Within r²SCAN+rVV10, MgZnGe [Pnma, #62] is found to have a net spin moment of 0.00 μB per atom. thallium zinc phosphate (TlZnPO$_{4}$) [P2$_{1}$, #4] was studied in r²SCAN, where its net spin moment equals 0.00 μB per atom. Within r²SCAN, MgPdSn [F-43m, #216] is found to have a net spin moment of 0.00 μB per atom. AcGaO3 [Pm-3m] was studied in r²SCAN+rVV10, where its net spin moment equals 0.00 μB per atom. palladium monotelluride (PdTe) [R-3m, #166] was studied in r²SCAN+rVV10, where its net spin moment equals 0.00 μB per atom. Nb$_{2}$Al [P4$_{2}$/mnm, #136] was studied in r²SCAN, where its net spin moment equals 0.00 μB per atom. Within r²SCAN, sigma-phase Nb$_{2}$Pt is found to have a net spin moment of 0.00 μB per atom. Within r²SCAN, Mg$_{36}$RuIr$_{17}$ [P4/mmm, #123] is found to have a net spin moment of 0.00 μB per atom. Sc$_{23}$InAl$_{40}$O$_{96}$ [C222, #21] was studied in r²SCAN, where its net spin moment equals 0.00 μB per atom. Ni$_{5}$GeAs [P4/mmm, #123] was studied in r²SCAN, where its net spin moment equals 0.00 μB per atom. ZnPSeS$_{2}$ [C2/m, #12] was studied in r²SCAN+D4, where its net spin moment equals 0.00 μB per atom. NaBa$_{7}$Sr$_{8}$(O$_{2}$)$_{16}$ [P1, #1] was studied in r²SCAN0 (remark: the magnetic order is undecided), where its net spin moment equals 0.02 μB per atom. Within r²SCAN, Mg$_{18}$Zn$_{8}$MnO$_{27}$ [R-3m, #166] (remark: the magnetic order is undecided) is found to have a net spin moment of 0.09 μB per atom. Nd$_{3}$CuSnS$_{7}$ [P6$_{3}$, #173] was studied in HSE (remark: 4f moments left out), where its net spin moment equals 0.00 μB per atom. La$_{2}$SiP [Cmcm, #63] was studied in HSE, where its net spin moment equals 0.00 μB per atom. Within r²SCANh, PbBe$_{15}$Te$_{8}$S$_{8}$ [C2, #5] is found to have a net spin moment of 0.00 μB per atom. Within r²SCAN, TaNi7P2 [I4/mmm] is found to have a net spin moment of 0.00 μB per atom. Nb5Te2 [I4/mmm] was studied in r²SCAN+rVV10, where its net spin moment equals 0.00 μB per atom. When Mn2FeSbO6 (ilmenite-type, Fe/Sb disordered, R-3) is measured, the saturation moment per atom is 0.435 μB (ceramic, 10 K, SQUID magnetometry). Within r²SCAN+U, perovskite Mn$_{2}$FeSbO$_{6}$ is found to have a net spin moment of 0.00 μB per atom. Within r²SCAN, TiW$_{7}$ [Im-3m, #229] is found to have a net spin moment of 0.00 μB per atom. Within r²SCAN+D4, Bi$_{2}$OS$_{2}$ [P4/nmm, #129] is found to have a net spin moment of 0.00 μB per atom. Ba$_{2}$Ni$_{2}$Rh [P-3m1, #164] was studied in r²SCAN, where its net spin moment equals 0.00 μB per atom. Within HSE, YInSe$_{3}$ [Pnma, #62] is found to have a net spin moment of 0.00 μB per atom. Sc$_{5}$Cu$_{2}$ [C2/c, #15] was studied in r²SCAN, where its net spin moment equals 0.00 μB per atom. Within r²SCAN+D4, orthorhombic silicon diselenide is found to have a net spin moment of 0.00 μB per atom. LiAuS [Fddd, #70] was studied in r²SCAN, where its net spin moment equals 0.00 μB per atom. Y$_{3}$Ni$_{2}$Zn$_{9}$ [Immm, #71] was studied in r²SCAN, where its net spin moment equals 0.00 μB per atom. Ta$_{4}$Nb$_{2}$W$_{3}$ [P-3m1, #164] was studied in r²SCAN, where its net spin moment equals 0.00 μB per atom. Ca$_{3}$Ag$_{2}$Cl$_{8}$ [R-3m, #166] was studied in r²SCAN, where its net spin moment equals 0.00 μB per atom. Within r²SCAN, niobium monoboride (NbB) [Fm-3m, #225] is found to have a net spin moment of 0.00 μB per atom. CuInSiTe4 [I-4] was studied in r²SCAN, where its net spin moment equals 0.00 μB per atom. Within r²SCAN+rVV10, Ag$_{8}$MoSb$_{7}$S$_{8}$ [P1, #1] (remark: the magnetic order is undecided) is found to have a net spin moment of 0.05 μB per atom.